formula, symmetry, system, theory, result, observed
alpha-cristobalite-like carbon dioxide, #92, -, GGA-PBE, volume 8 Å³/atom, "CO2 (Pa-3): volume 14.82 Å³/atom (150 K, diffraction)"
Co7Mn, #123, -, GGA-PBEsol, formation energy 0.1 eV/atom, -
strontiofluorite (strontium fluoride), -, -, PBE+D3(BJ), theoretical smallest direct gap 7.036 eV, -
Re2Se3Te, #156, -, r2SCAN+rVV10, net magnetic moment 0.1 μB/atom, -
Li2MnF6, P-3m1, -, CHGNet 0.3.0 (machine-learned potential), volume 11 Å³/atom, volume 10.44 Å³/atom (diffraction)
WMo, Ama2, +2.4% uniaxial strain along [010], PET-OMat-S (machine-learned potential), volume 16 Å³/atom, -
TiGeC2, #186, -, GGA-PBEsol, volume 12 Å³/atom, -
HfNbN2, Pmma, -, GGA-PBE, volume 11 Å³/atom, -
Mo5W3N8, #156, +0.8% [0001] uniaxial strain, r²SCAN, "density of states within about 0.4 eV of the Fermi level 0.354 states/eV per atom; energy relative to the unstrained cell 1.289 meV/atom; uniaxial stress, positive in tension 5.276 GPa", -
Al2NiPt, #123, -, CHGNet 0.3.0 (machine-learned potential), volume 13 Å³/atom, -
Li2BrI, #160, -, PET-OMat-S (machine-learned potential), elastic constant C44 3.95 GPa, -
gray tin (tin), -, -, LDA, bulk modulus 46 GPa, bulk modulus 43 GPa (diamond cubic (alpha))
Nb3Mn3YGe6, #183, -, r²SCAN, net magnetic moment 0.8 μB/atom, -
Ti2CaSrO6, #63, "(010) biaxial strain, ε = -1.5%", rigid-ion Morse (force field), volume 12 Å³/atom, -
Zn3CTe, Pmmm, -, MACE-MPA-0 (machine-learned potential), formation energy 0.4 eV/atom, -
Li6NCl3, #87, -, GGA-PBE, formation energy -1.2 eV/atom, -